According to r²SCAN, Ba2AmTiO6 [P4/mmm] has a volume of 15 Å³ per atom.
In experiments on V6O13 (Pc), the volume is 11.54 Å³/atom (95 K, diffraction). At the r2SCAN+U level, hexavanadium tridecaoxide (V6O13) [#8] shows a volume of 11 Å³ per atom.
According to r²SCAN, magnesium metaborate (MgB2O4) [#14] has a volume of 8 Å³ per atom.
At the HSE06 level, orthorhombic zinc silicon nitride [#33] shows a volume of 10 Å³ per atom.
At the r²SCAN level, Ba5Bi2O2 [#123] shows a volume of 34 Å³ per atom.
According to HSE06, Mo3Sb2O12 [P21/c] has a volume of 15 Å³ per atom.
At the r2SCAN+rVV10 level, BaCaZr2O6 [#44] shows a volume of 14 Å³ per atom.
According to HSE06, ordered In0.5Ga1.5O3 [#8] has a volume of 11 Å³ per atom.
At the r2SCAN+rVV10 level, InTe2 [Cmcm] shows a volume of 31 Å³ per atom.
Experimentally, BaSe3 (P-421m) has a volume of 28.15 Å³/atom (diffraction). According to r2SCAN+rVV10, barium triselenide (BaSe3) [#41] has a volume of 32 Å³ per atom.
Measurements on AcOCl (P4/nmm) find a volume of 21.31 Å³/atom (diffraction). At the r²SCAN level, actinium oxychloride (AcOCl) [#129] shows a volume of 22 Å³ per atom.
At the r²SCAN level, Fe7Ni2 [#69] shows a volume of 12 Å³ per atom.
At the r2SCAN+rVV10 level, HgGaSbTe [#160] shows a volume of 31 Å³ per atom.
According to r²SCAN, Ho3Ag4Sn4 [#71] has a volume of 23 Å³ per atom.
According to r²SCAN, Rh2Ag [#164] has a volume of 15 Å³ per atom.
At the r²SCAN level, Hf4SiN2 [#63] shows a volume of 15 Å³ per atom.